Calculated properties

When monoclinic Cd1 Cu2 In2 Se5 (#8) is calculated with hybrid DFT (HSE06), the energy of formation is -0.62 eV per atom.
When triclinic As1 Ga3 Te4 Zn1 (#1) (at the lattice parameters of ZnIn3AsTe4) is calculated with vdW-DF-cx, the computed band gap is 0.49 eV.
We ran hybrid DFT (HSE06) on Ti4PbC2Se (P-6m2) and found that its volume is 14.2 Å³ per atom.
We ran optB88-vdW on rhombohedral Co2 Mo1 Ni1 O6 (#146) and found that its energy of formation is -1.48 eV per atom.
When tetragonal Ag2 Co1 Si1 Te4 (#82) is calculated with DFT (r2SCAN) (remark: not the ground state), the energy of formation is -0.11 eV per atom.
When hexagonal Ba1 Ca1 H1 N1 (#186) is calculated with TASK, the mean electron mass is 2.75 electron masses.
We ran DFT (r2SCAN) on VO2 (I41/amd) and found that its net moment is 0.33 μB per atom.
When orthorhombic Ag2 Ge1 Mg1 S2 Se2 (#42) is calculated with DFT (r2SCAN), the mean electron mass is 0.17 electron masses.
We ran DFT (r2SCAN) on TaMnIr6 (P4/mmm) and found that its net moment is 0.40 μB per atom.
When Zr8Zn2GaPd (P422) is calculated with PET-OMat-S (machine-learned potential), the shear modulus (Hill average) is 24.49 GPa, the Young's modulus (Hill average) is 67.79 GPa, the elastic constant C11 is 135.4 GPa, the elastic constant C12 is 74.11 GPa, the elastic constant C13 is 79.12 GPa and the elastic constant C33 is 141.0 GPa.
When tetragonal Ir1 Ni3 Pt4 (#139) is calculated with DFT (r2SCAN), the density of states within about 0.2 eV of the Fermi level is 1.010 states/eV per atom, the spin polarisation near the Fermi level is -46.75 % and the largest spin moment on one atom is 1.000 μB.
We ran DFT-PBEsol on Cd2ZnSb2 (P3m1) and found that its computed band gap is 0.00 eV.
As measured, SrC2 (C2/c) has a volume of 19.25 Å³/atom (diffraction). When SrC2-II is calculated with DFT (r2SCAN), the volume is 19.3 Å³ per atom.
We ran DFT (r2SCAN) on tetragonal Li2 Se2 Sr1 (#141) and found that its computed band gap is 3.02 eV.
When monoclinic Ag2 Cu1 O4 Ru1 (#10) is calculated with MACE-MPA-0 (machine-learned potential), the volume is 13.1 Å³ per atom.
When monoclinic FeNbO4 (P2/c) (+2% biaxial strain in the (001) plane) is calculated with DFT (r2SCAN), the longest distance from Nb to its first shell of neighbours is 2.207 Å and the strain normal to the (001) plane is -1.698 %.
We ran TASK on tetragonal Ag1 Cu2 Fe1 (#119) and found that its density of states within about 0.2 eV of the Fermi level is 0.453 states/eV per atom, its mean Fermi velocity is 5.544 10⁵ m/s, its spin polarisation near the Fermi level is -46.62 % and its largest spin moment on one atom is 3.337 μB.
We ran DFT (r2SCAN) on tetragonal Al1 Co1 Sc2 (#123) (remark: without LO-TO splitting) and found that its top optical phonon is 291 cm⁻¹.
We ran DSH on monoclinic Bi1 Mg1 N4 Sb1 Zn1 (#7) ((001)-plane biaxial strain: -1%) and found that its onset of strong absorption (10 per μm) is 2.470 eV, its reflectance at 589 nm is 26.65 %, its refractive index at 589 nm is 3.135, its extinction coefficient at 589 nm is 0.001, its refractive index at 193 nm is 2.189 and its extinction coefficient at 193 nm is 1.494.
When orthorhombic Cd1 Hg4 Se4 Te1 (#44) is calculated with Stillinger-Weber (force field), the shear modulus (Hill average) is 18.92 GPa, the Young's modulus (Hill average) is 50.30 GPa, the Poisson's ratio (Hill average) is 0.329, the longitudinal speed of sound in a polycrystal is 3.102 km/s, the transverse speed of sound in a polycrystal is 1.565 km/s and the elastic Debye temperature is 169.6 K.
We ran HSE06+D3 on monoclinic C4H8N2S2 (#15) (at 2 GPa) and found that its longest distance from S to its first shell of neighbours is 1.837 Å and its change in volume is -11.65 %.
We ran DFT (LDA) on L10 AuCu (P4/mmm) and found that its density of states within about 0.2 eV of the Fermi level is 0.279 states/eV per atom and its mean Fermi velocity is 9.596 10⁵ m/s.
When Y3Ir (Cmcm) (at 4 GPa) is calculated with DFT (r2SCAN), the lattice constant a is 3.859 Å, the lattice constant b is 11.88 Å, the lattice constant c is 8.918 Å, the density is 7.455 g/cm³, the mean distance to the nearest neighbour is 2.852 Å and the shortest distance from Y to its first shell of neighbours is 2.830 Å.
When orthorhombic Be4 Cd1 S3 Te2 (#44) (shear strain of +3.38% between the [001] and [100] directions) is calculated with DFT-PBEsol, the hole mass (harmonic mean over directions) is 0.432 m_e, the energy relative to the unstrained cell is 3.216 meV/atom and the shear stress is 1.598 GPa.